First-principles data

| Formula | Symmetry | Case | Theory | Remark | Result | measured |
|---|---|---|---|---|---|---|
| SnCSiO6 | P2 | - | MACE-MPA-0 (machine-learned potential) | without LO-TO splitting | top optical phonon 1114 cm-1 | - |
| trigonal Zr4Al2CN | P-3m1, No. 164 | (0001) in-plane biaxial strain of +2.4% | DFT (PBEsol) | - | volume 17.1 Å³/atom | - |
| tetragonal Ba2ZrTiO6 | P4/mmm, No. 123 | uniaxial strain ε = -1.2% along [110] | hybrid DFT (HSE06) | - | calculated smallest direct gap 3.349 eV | - |
| hexagonal Sn2CGe | P-6m2, No. 187 | - | DFT (r2SCAN) | - | density of states within about 0.2 eV of the Fermi level 0.608 states/eV per atom | - |
| Tl2Ga2SeSTe2 | - | 2D slab | HSE06+D3(BJ) | doubtful | ionization energy 5.55 eV | - |
| TaNbP2 | Cm | - | PET-OMat-S (machine-learned potential) | - | lowest optical phonon at the zone centre (negative if imaginary) 106.0 cm⁻¹ | - |
| CoAg2Al5 | P-3m1 | +1.6% uniaxial strain along [0001] | DFT (PBE) | - | density of states within about 0.2 eV of the Fermi level 0.433 states/eV per atom; spin polarisation near the Fermi level -3.55 %; largest spin moment on one atom 0.674 μB; energy relative to the unstrained cell 1.645 meV/atom; uniaxial stress, positive in tension 2.065 GPa | - |
| V2WMoS8 | P-6m2 | -0.75% biaxial strain in the (0001) plane | RPBE | - | net moment 0.13 μB/atom | - |
| monoclinic TiSiN2O | Cc, No. 9 | at a pressure of 8 GPa | DFT (PBEsol) | - | calculated smallest direct gap 2.901 eV | - |
| trigonal TiW2CN2 | P3m1, No. 156 | at a pressure of 2 GPa | CHGNet 0.3.0 (machine-learned potential) | - | volume 12.1 Å³/atom | - |
| cubic Mn3GeC | Pm-3m, No. 221 | - | DFT-LDA | - | density of states within about 0.2 eV of the Fermi level 0.734 states/eV per atom; spin polarisation near the Fermi level -32.37 %; largest spin moment on one atom 1.223 μB | - |
| NbN | I41md | -2.25% biaxial strain in the (001) plane | DFT (PBE) | doubtful: the gap is so narrow that the bands may be crossed or inverted | calculated band gap 0.05 eV | unstrained NbN (Fm-3m): band gap = 0 eV (a metal, no gap) |
| Ta2WMoAl12 | Pmmm | +1.5% shear strain between [001] and [010] | DFT (PBEsol) | - | energy relative to the unstrained cell 1.143 meV/atom; shear stress 1.598 GPa | - |
| orthorhombic RuCoB | Fmmm, No. 69 | - | revPBE | - | density of states within about 0.2 eV of the Fermi level 0.931 states/eV per atom; spin polarisation near the Fermi level -25.59 %; largest spin moment on one atom 1.305 μB | - |
| Al2SeS | - | sheet | PBEsol+D3(BJ) | doubtful | mean electron mass 0.52 m_e | - |
| SnGeSi2O8 | C2 | +2% biaxial strain in the (010) plane | MACE-MPA-0 (machine-learned potential) | - | volume 17.3 Å³/atom | - |